Computed values

formula, space group, system, method, remark, result, lab value
CdI2-type TiCl2, "P-3m1, no. 164", -, vdW-DF-cx, -, formation energy per atom -1.63 eV atom⁻¹, formation enthalpy -515 kJ/mol (CdI2 type)
BaPd(IO3)4, "P1, no. 1", r2SCAN-optimized structure, "G0W0 and the Bethe-Salpeter equation, for the lowest exciton, which may be dark or indirect", -, calculated optical band gap energy 1.84 eV, band gap 1.97 eV (UV-vis diffuse reflectance)
hedenbergite (CaFeSi2O6), -, -, HSEsol, -, calculated minimum direct band gap 3.49 eV, -
B2 HfRu, -, -, MS2, -, net spin moment 0.00 μB/atom, -
paraelectric SbSI, "Pnma, no. 62", after r2SCAN+rVV10 structural relaxation, G₀W₀@r²SCAN, -, calculated minimum direct band gap 2.57 eV, "smallest direct gap 1.88 eV (paraelectric, along c, 298 K, E parallel to c, absorption edge)"
CaTe2O5, P21/c, -, BLYP, -, static dielectric constant 12.4, "CaTe2O5 (phase not stated): static permittivity 19.3 (ceramic, at 10 GHz)"
filled skutterudite CeOs4P12, -, -, r²SCANh, -, calculated band gap 0.27 eV, "optical gap 0.3 eV (filled skutterudite, optical)"
Na3Li(SO4)2·6H2O, "R3c, no. 161", -, BEEF-vdW, -, elastic modulus C33 54.2 GPa; elastic modulus C44 13.0 GPa; elastic modulus C66 14.8 GPa, -
tolbachite (CuCl2), C2/m, -, B3LYP, it relaxed far from the starting structure, calculated band gap 3.07 eV, -
Tl6SeI4, P4/mnc, -, r²SCAN+D3, -, formation energy per atom -0.67 eV atom⁻¹, "formation enthalpy -609.7 kJ/mol (298 K, EMF)"
HgCdSBr, Cmmm, -, DFT (PBEsol), -, lattice parameter a 9.566 Å; b lattice parameter 16.546 Å; cell length c 5.387 Å, -
gamma-Si3N4, -, r2SCAN-optimized structure, G₀W₀@HSE06, -, calculated band gap 5.75 eV, "band gap 4.8 eV (cubic spinel, powder, soft X-ray absorption and emission spectroscopy)"
RbCuZrSe3, "Cmcm, no. 63", -, DFT (PBEsol), -, volume 24.6 Å³/atom, -
CdSb, "Pbca, no. 61", -, optB86b-vdW, -, bulk elastic modulus 44 GPa, -
rutile RuO2, -, -, PBE0, without LO-TO splitting, ω_max(Γ) 796 cm-1, "highest zone-centre phonon 716 cm⁻¹ (rutile, single crystal, B2g, highest of Raman-active modes only, Raman scattering)"
β-NbPt3, -, -, DFT (PBEsol), -, lattice parameter a 4.871 Å; b lattice parameter 5.538 Å; cell length c 9.283 Å; angle between the a and c axes 100.70 deg, b = 5.537 Å (on the paper's own axes)
Ni2TiIn, "Fm-3m, no. 225", -, revTPSS, -, net spin moment 0.00 μB/atom, -
hcp Tc, P63/mmc, -, BLYP, -, G (polycrystalline average) 119 GPa; polycrystalline Young's modulus E 309 GPa; Poisson's ratio (polycrystalline average) 0.305; elastic modulus C11 430 GPa; elastic modulus C12 191 GPa; elastic modulus C13 164 GPa, "shear modulus 123 GPa (hcp, polycrystal, 298 K), Young's modulus 318 GPa (hcp, polycrystal, 298 K), Poisson's ratio 0.309 (hcp, polycrystal, 298 K)"
RbCoF3, Pm-3m, -, r²SCAN+U, the highest polar mode's, ω_TO(Γ) 391 cm-1, -
scheelite-type BaMoO4, -, -, r²SCANh, -, volume 16.7 Å³/atom, "volume 16.67 Å³/atom (298 K, diffraction)"
Pb2V2O5(SeO3)2, "P-1, no. 2", -, rev-vdW-DF2, -, lattice parameter a 6.851 Å; b lattice parameter 7.193 Å; cell length c 9.867 Å; lattice angle α 96.75 deg; angle between the a and c axes 93.02 deg; angle between the a and b axes 95.37 deg, -
LiCrGe2O6, "P21/c, no. 14", -, rVV10, -, bulk elastic modulus 104 GPa, -
RbPb2Br5, I4/mcm, -, r2SCAN meta-GGA, -, crystal cohesive energy 2.96 eV atom⁻¹, -
cubic double perovskite Ba2MgWO6, -, -, r2SCAN meta-GGA, the highest polar mode's, ω_TO(Γ) 591 cm-1, -